Calculated properties

Nb4AsP3 [Pmm2], -1.5% biaxial strain in the (001) plane by DFT-LDA => DOS within ~0.2 eV of E$_F$ 0.179 states/eV per atom
PbPt$_3$Ti$_3$Si$_2$ [Imm2] by DFT (PBEsol) (remark: doubtful) => mean clamped-ion dielectric constant 19.89, average lattice thermal conductivity at 300 K 12.79 W/m-K, isotropic average of the lattice thermal conductivity tensor at 300 K in the absence of isotopic disorder 12.94 W/m-K, directionally averaged long-wavelength refractive index 4.460
RbO2Cl [Cmcm], +5.4% shear strain between [001] and [100] by PBEsol+D3(BJ) => mean clamped-ion dielectric constant 2.709, directionally averaged long-wavelength refractive index 1.646
PbMg$_3$Se$_4$ [I$\bar{4}$2m] by r2SCAN meta-GGA (remark: doubtful) => electron effective mass m* 0.52 m0
MgYPdRh [F-43m] by SevenNet-l3i5 (machine-learned potential) => lowest optical phonon frequency at Γ (imaginary shown as negative) 94.79 1/cm
Al$_2$CuLiS$_4$ [I$\bar{4}$] by r2SCAN+D4 => calculated bandgap energy 2.7 eV
Cu$_3$TiSc$_2$ [Cmmm] by DFT (PBEsol) (remark: without LO-TO splitting) => ω$_{max}$(Γ) 239 1/cm
Rb4RuO4 [C2/m] by r2SCAN+D3(BJ)-ATM => net magnetization 0.2 μ_B/atom
AlCuRu$_2$ [Fm$\bar{3}$m] by r2SCAN meta-GGA => lowest optical phonon frequency at Γ (imaginary shown as negative) 155.8 1/cm
TaZnGe2 [P4/mmm] by DFT (PBEsol) => average volume per atom 16 Å³ per atom
Ba2AlNbO6 [P4/mmm] by HSE06 hybrid DFT => average volume per atom 13 Å³ per atom
Ti$_2$Si [I4/mcm] by DFT (PBEsol) => phonon-limited in-plane resistivity ρ$_{ab}$ at 300 K 33.67 μΩ-cm, c-axis ρ$_e$-ph at 300 K 18.09 μΩ-cm, electron-phonon interaction constant lambda 0.227, mean free path l$_e$ of conduction electrons at 300 K 8.170 nm
NaCsH$_2$I$_4$ [I422] by r2SCAN meta-GGA => density 3.673 g cm⁻³, average nearest-neighbour interatomic distance 2.383 Å, lattice parameter a 8.176 Å, cell length c 9.003 Å, average of the 8 shortest interatomic distances from the Na site 3.792 Å
Ca$_2$SeTe [P$\bar{6}$m2] by DFT (PBEsol) => average volume per atom 35 Å³ per atom
Ba$_2$PCl [R$\bar{3}$m] by DFT-LDA => average volume per atom 33 Å³ per atom [lab value: volume 35.15 Å³/atom (diffraction)]
NiPtSb2 [P-3m1] by r2SCAN-L => ΔE$_f$ -0.3 eV atom⁻¹
RbCs$_3$Se$_2$ [P$\bar{4}$m2] by r2SCAN+D3(BJ) => ΔE$_f$ -1.3 eV atom⁻¹
ZrY$_2$P$_3$ [I4/mmm] by HSE06 hybrid DFT (remark: without LO-TO splitting) => ω$_{max}$(Γ) 340 1/cm
alpha-rhombohedral B, under biaxial strain of +2.4% in the (0001) plane, other dimensions fixed by r2SCAN+D4 => E(ε) − E(0) 14.10 meV per atom, mean in-plane stress σ$_∥$ (positive = tensile) 12.35 GPa
SrPbF6 [R-3], on the lattice of BaPbF6 by MN12-SX => calculated E$_g$ (direct) 5.558 eV
In$_2$CaSb [C2/m] by r2SCAN meta-GGA => DOS within ~0.4 eV of E$_F$ 0.397 states/eV per atom
Al3ZnP2 [C2/m] by DFT (PBEsol) => average volume per atom 16 Å³ per atom
rutile-type IrO$_2$, under uniaxial strain of +1% in the [110] direction by SevenNet-0 (machine-learned potential) => E(ε) − E(0) 0.959 meV per atom, longitudinal stress in uniaxial tension (+) or compression (−) 2.825 GPa
AuRhCo$_2$Ba$_2$B$_4$ [C222] by vdW-DF3-opt2 => average volume per atom 16 Å³ per atom